Simulation summary

1. YNi2B2C in #139: PBE+D3 G_iso 79.0 GPa, Young's modulus of a randomly oriented polycrystal 209 GPa, ν (polycrystalline) 0.321, elastic modulus C11 295 GPa, elastic modulus C12 148 GPa, elastic modulus C13 146 GPa; vs experiment: C11 = 279.4 GPa (77 K, ultrasonic phase method), C12 = 145 GPa (single crystal, 300 K, ultrasonic time of flight), C13 = 125 GPa (single crystal, 300 K, resonant ultrasound spectroscopy)
2. HoVO4 in #141: BEEF-vdW elastic modulus C33 291 GPa, elastic modulus C44 45.3 GPa, elastic modulus C66 21.4 GPa; vs experiment: C33 = 310.5 GPa, C44 = 48.5 GPa, C66 = 16.07 GPa
3. Co2Al5 in #194: r2SCAN+D3 unit-cell edge length a 7.572 Å, c 7.482 Å; vs experiment: a = 7.656, c = 7.593 Å
4. TlBiTe2 in #166: r2SCAN+rVV10, corrected for spin-orbit coupling formation enthalpy -0.26 eV per atom
5. Y3Fe5O12 in Ia-3d: rVV10 magnetic moment 0.25 μ_B/atom; vs experiment: saturation moment per atom = 0.251 μB (garnet)
6. spinel-type K2Zn(CN)4: r2SCAN+D4 elastic modulus C33 28.0 GPa, elastic modulus C44 3.3 GPa, elastic modulus C66 3.3 GPa
7. lillianite Pb3Bi2S6: GGA-PBE formation enthalpy -0.45 eV per atom
8. FeV2O4 in Fd-3m: r2SCAN meta-GGA atomization energy per atom 5.93 eV per atom
9. KFeO2 in #61: r2SCAN+U local spin moment on Fe 3.68 μ_B; vs experiment: ordered moment = 3.91 μB (for Fe, neutron powder diffraction)
10. rock-salt YbS in Fm-3m: PBE0 frequency of the highest optical mode at Γ with LO–TO splitting 269 1/cm, ωLO(q → 0) 269 1/cm; vs experiment: zone-centre LO phonon = 276 cm⁻¹ (77 K, IR)
11. La3CuO2S3 in Pnma: r2SCAN+rVV10 unit-cell edge length a 14.017 Å, b 3.923 Å, c 12.487 Å; vs experiment: a = 14.032, b = 3.934, c = 12.521 Å (diffraction, on the paper's own axes)
12. zinc-blende GaAs in F-43m: PET-OMATPES (a learned potential that was trained on r2SCAN), at its own relaxed structure and not DFT's formation enthalpy -0.45 eV per atom; vs experiment: formation enthalpy = -71 kJ/mol (298 K)
13. CsMnBr3 in P63/mmc: BEEF-vdW volume 36.0 Å³ per atom; vs experiment: volume = 32.76 Å³/atom (diffraction)
14. Nb2AlC MAX phase in P63/mmc: OFR2 G_iso 118 GPa, Young's modulus of a randomly oriented polycrystal 292 GPa, ν (polycrystalline) 0.238, elastic modulus C11 322 GPa, elastic modulus C12 104 GPa, elastic modulus C13 127 GPa; vs experiment: shear modulus = 117 GPa (polycrystal, ultrasonic speeds of sound), Young's modulus = 294 GPa (ceramic), Poisson's ratio = 0.21 (polycrystal, ultrasonic speeds of sound)
15. PbBrF in #129: SCAN elastic modulus C33 34.8 GPa, elastic modulus C44 18.5 GPa, elastic modulus C66 30.1 GPa
16. YSi2 in P6/mmm: rev-vdW-DF2 volume 19.0 Å³ per atom; vs experiment: volume = 17.71 Å³/atom (diffraction)